Compound & Space group & Case & Theory & Remark & Result & experimental value \\
\hline
Mg3GeO4 & Cmmm & - & DFT-PBE & - & mean high-frequency relative permittivity 4.650; lowest q = 0 optical phonon frequency ν_opt (minus sign if imaginary) -40.08 1/cm & - \\
Al2InN3 & #156 & - & DFT-PBEsol & doubtful & mean high-frequency relative permittivity 5.749 & - \\
ScSbSTe2 & #160 & - & PBE+D3(BJ) & doubtful & mean high-frequency relative permittivity 18.21; n_∞ (orientational average) 4.267 & - \\
rhombohedral TiBaO3 & - & - & DFT (LDA) & - & mean high-frequency relative permittivity 5.579; n_∞ (orientational average) 2.362; Δn (n_e − n_o) -0.143 & TiBaO3 (P4mm): electronic permittivity = 5.76 (approximate, square of visible refractive index 2.4), refractive index = 2.365 (at 546 nm); TiBaO3 (tetragonal, P4mm): size of the birefringence = 0.055 (single crystal, at 589 nm, 298 K) \\
wurtzite H4NF & - & (0001) in-plane biaxial strain of +1%, no out-of-plane cell relaxation & DFT-PBEsol & - & mean high-frequency relative permittivity 1.820; n_∞ (orientational average) 1.349; Δn (n_e − n_o) 0.001 & unstrained H4NF (solid, P63mc): refractive index = 1.315 (at 589 nm, hexagonal) \\
rutile (TiO2) & - & - & DFT-PBEsol & - & mean high-frequency relative permittivity 7.953; n_∞ (orientational average) 2.820 & electronic permittivity = 6.34 (average over crystal directions), refractive index = 2.903 (rutile, at 589 nm, higher of two principal indices) \\
rhombohedral CsGeCl3 & #160 & under uniaxial strain of +1.5% in the [1-100] direction, other dimensions fixed & DFT-PBE & doubtful & mean high-frequency relative permittivity 3.589; n_∞ (orientational average) 1.895 & - \\
Bi2ScLiO7 & #5 & - & DFT-PBE & doubtful & mean high-frequency relative permittivity 6.579; n_∞ (orientational average) 2.565 & - \\
AlInSc2N4 & #123 & - & DFT-PBEsol & doubtful & mean high-frequency relative permittivity 10.43 & - \\
zinc-blende AlP & #216 & in the GaP lattice & DFT-PBE & - & mean high-frequency relative permittivity 8.140; n_∞ (orientational average) 2.853; Δn (n_e − n_o) 0.000 & unstrained AlP (F-43m): electronic permittivity = 7.5 (300 K); unstrained AlP (zincblende, F-43m): refractive index = 3.027 (300 K) \\
CdSe & P63mc & on the lattice of CdS & DFT-PBEsol & doubtful & mean high-frequency relative permittivity 7.615; n_∞ (orientational average) 2.760 & unstrained CdSe (P63mc): electronic permittivity = 6.2, refractive index = 2.45 \\
BaSrTi2O6 & Amm2 & - & DFT (LDA) & - & mean high-frequency relative permittivity 6.305; n_∞ (orientational average) 2.511 & Ba0.5Sr0.5TiO3 (alloy, Pm-3m): electronic permittivity = 5.48 (298 K, square of refractive index, film deposited at 50% OMR, refractive index squared), refractive index = 2.37 (film, at 600 nm, 298 K) \\
10H-SiC & #156 & +3.6% biaxial strain parallel to (0001) & DFT-r2SCAN & - & mean high-frequency relative permittivity 6.810 & unstrained SiC (3C, F-43m): electronic permittivity = 6.52 \\
CdS & #194 & - & DFT-PBEsol & doubtful & mean high-frequency relative permittivity 9.914; n_∞ (orientational average) 3.149 & CdS (P63mc): electronic permittivity = 5.26; CdS (wurtzite, P63mc): refractive index = 2.529 \\
Mg2HfZrO6 & P4/mmm & - & DFT-PBEsol & doubtful & mean high-frequency relative permittivity 5.147; n_∞ (orientational average) 2.269 & - \\
Al2Ga2B3As7 & #119 & - & DFT-PBEsol & doubtful & mean high-frequency relative permittivity 12.55; n_∞ (orientational average) 3.542 & - \\
zinc-blende CuCl & - & - & DFT-PBEsol & doubtful & mean high-frequency relative permittivity 5.702; n_∞ (orientational average) 2.388 & electronic permittivity = 3.57 (square of refractive index), refractive index = 1.9 (at 10000 nm) \\
Au2BrF & #109 & - & r²SCAN+D3(BJ)-ATM & doubtful & mean high-frequency relative permittivity 5.863; n_∞ (orientational average) 2.421 & - \\
Al3InP2As2 & #156 & in the GaAl3P2As2 lattice & DFT-PBEsol & doubtful & mean high-frequency relative permittivity 9.520; n_∞ (orientational average) 3.086 & - \\
chalcopyrite ZnSiAs2 & - & -1% biaxial strain parallel to (001) & DFT-PBEsol & doubtful & mean high-frequency relative permittivity 13.00; n_∞ (orientational average) 3.606 & unstrained ZnSiAs2 (I-42d): electronic permittivity = 10.308 (in the basal plane); unstrained ZnSiAs2 (chalcopyrite, I-42d): refractive index = 3.19 (at 10600 nm) \\
Ta2Mg4S9 & #165 & - & DFT-PBEsol & doubtful & mean high-frequency relative permittivity 9.209; n_∞ (orientational average) 3.035 & - \\
Cs3Sb & #225 & under an applied pressure of 2 GPa & DFT-PBE & doubtful & mean high-frequency relative permittivity 8.657; n_∞ (orientational average) 2.942 & Cs3Sb (phase not stated) at ambient pressure: refractive index = 0.378 (at 206 nm) \\
rock-salt TlBr & Fm-3m & - & DFT-PBEsol & - & mean high-frequency relative permittivity 5.375 & TlBr (Pm-3m): electronic permittivity = 5.34 (290 K) \\
ZnCdTe2 & #115 & -1% biaxial strain parallel to (001) & DFT-PBE & doubtful & mean high-frequency relative permittivity 9.308; n_∞ (orientational average) 3.051 & - \\